With r2SCAN meta-GGA, we obtain for Mn₃Te in P1̄, #2 (remark: the magnetic order is undecided) a maximum local magnetic moment of 3.87 Bohr magnetons, a J_s of 0.00 T and a magnitude of the spin polarization at the Fermi level of 0.00 %. Calculations on TlInS2 in C2/c with r2SCAN+rVV10 yield a volume of 27 Å3/atom. In experiments on TlInS2 (P63/mmc), the volume is 23.43 Å³/atom (diffraction). With r2SCAN meta-GGA, we obtain for Y4ZrRuRhN in I4mm a volume of 21 Å3/atom. Calculations on TiPtO₄ in Cmmm, #65 with r2SCAN meta-GGA yield a density ρ of 7.96 g/cc, a decomposition energy (negative if stable) of 14 meV per atom and a crystal binding energy relative to isolated atoms of 5.58 eV atom⁻¹. Calculations on Sn₄As₃Se in I4/mmm, #139 with r2SCAN meta-GGA yield a formation enthalpy of -0.1 eV atom⁻¹. With r2SCAN+rVV10, we obtain for Ir₃Rh₂AgSb₄Te₈ in P3̄, #147 a crystal binding energy relative to isolated atoms of 4.20 eV atom⁻¹ and a density of states at the Fermi level of 0.182 per eV per atom. Calculations on PdP₂ in Pa3̄, #205 (temperature: 600, bands: hse06) with Boltzmann transport with scattering in proportion to the density of states (r2SCAN's bands fitted to HSE06's, with spin-orbit coupling) yield a thermoelectric power of the undoped compound at 600 K, with relaxation time inversely proportional to the density of states of -94 uV/K. With a learned potential, harmonic, on a structure that the potential relaxed and DFT didn't, we obtain for W₂TaB₄ in Immm, #71 a wavenumber of the lowest-lying q = 0 optical phonon computed with an ML potential (negative for an unstable mode) of 135 cm^-1, a maximum phonon frequency at Γ from a machine-learned interatomic potential (no NAC) of 744 cm^-1, a MLIP-predicted frequency of the softest cell-doubling mode (negative for an unstable mode) of 47 cm^-1, a MLIP minimum phonon frequency ω_min (negative if imaginary, otherwise 0) of 0 cm^-1, a phonon ω_max (MLIP) of 762 cm^-1 and an average phonon frequency from a machine-learning interatomic potential of 404 cm^-1. Calculations on the (110) surface of Ta7MnFe8Sb7Te in F-43m with r2SCAN meta-GGA yield a surface formation energy of 1.9 J/m2. With r2SCAN, an upper bound, we obtain for Sr3Pb2Ti6SnO18 in Cm a potential well depth ΔE of the polar state of 27.5 meV per atom and a barrier height ΔE for switching the polarization from +P to −P of 27.5 meV per atom. Calculations on orthorhombic perovskite TaNaO₃ in Pnma, #62 with r2SCAN meta-GGA yield a density ρ of 7.15 g/cc, a decomposition energy (negative if stable) of -56 meV per atom and a crystal binding energy relative to isolated atoms of 6.41 eV atom⁻¹. As measured, it has a density of 7.119 g/cm³ (perovskite type, X-ray cell volume). Calculations on Cd4Te3Se in Pmm2 with HSE06 hybrid DFT yield a calculated band gap of 1.4 eV. Calculations on Ti3Fe4SiTe2 in P3m1 with r2SCAN meta-GGA yield an ε_∞ (r2SCAN) of 23.35. Calculations on Hf₃ON₃Cl in R3̄m, #166 with r2SCAN meta-GGA yield a volume of 14 Å3/atom. Calculations on Co₅Si₉P in P1̄, #2 with r2SCAN meta-GGA yield a shear modulus μ of 77 GPa and a modulus of elasticity in tension of 205 GPa. With r2SCAN+rVV10, we obtain for InCsSb₄ in Pnma, #62 (temperature: 300) a phonon thermal conductivity κ_ph in the direction where it is highest, from the Boltzmann equation with r2SCAN at 300 K of 2.80 W m-1 K-1, a directionally averaged lattice thermal conductivity κ_l at 300 K for a monoisotopic composition (Peierls–Boltzmann equation, r2SCAN) of 1.36 W m-1 K-1, a four-phonon contribution to the total scattering rate of heat-carrying phonons at 300 K (BTE, r2SCAN) of 14.0 %, a r2SCAN BTE mean free path Λ_50 at 50% thermal conductivity accumulation at 300 K of 15.2 nm, a r2SCAN-BTE κ_l ∥ a at 300 K of 0.69 W m-1 K-1 and a κ_ph(300 K) parallel to b from the Peierls–Boltzmann equation at the r²SCAN level of 2.80 W m-1 K-1. Calculations on a (010)-oriented surface of Au₂Sb₂TeSe in P1̄, #2 with r2SCAN+rVV10 yield an ionization potential (IP) of 5.0 eV. Calculations on HfPd2Ag3 in P4/mmm with r2SCAN meta-GGA yield a line resistivity at 8 nm linewidth and 300 K (square cross-section, r2SCAN) of 19.4 micro-ohm cm. Calculations on Ga₄BeS₇ in C2, #5 with DD-RSH-CAM with spin-orbit coupling yield a calculated band gap of 3.9 eV. With r2SCAN meta-GGA, we obtain for Mg6SnO3 in P-3m1 a shear modulus μ of 43 GPa and a modulus of elasticity in tension of 109 GPa. Calculations on InNb₆Si in Pmna, #53 with anisotropic Eliashberg theory in r2SCAN yield an anisotropic Migdal–Eliashberg critical temperature T_c calculated with r²SCAN of 19.9 K. With strained cells' stresses (r2SCAN+rVV10), we obtain for GaIn₇P₈ in F4̄3m, #216 a longitudinal modulus used as AMSET input of 120 GPa. Calculations on Ga4SiTe4 in I-4 with HSEsol yield a calculated minimum direct energy gap of 1.99 eV, a calculated energy gap including spin-orbit interaction of 1.37 eV, a density ρ of 5.38 g/cc and a decomposition energy (negative if stable) of 38 meV per atom. With Meep, on r2SCAN, we obtain for Fe₄SrRbP₄ in P4/mmm, #123 a WGP ER (λ = 365 nm) of 16.2 dB and a TM transmittance of the wire-grid polarizer at 365 nm of 63 %.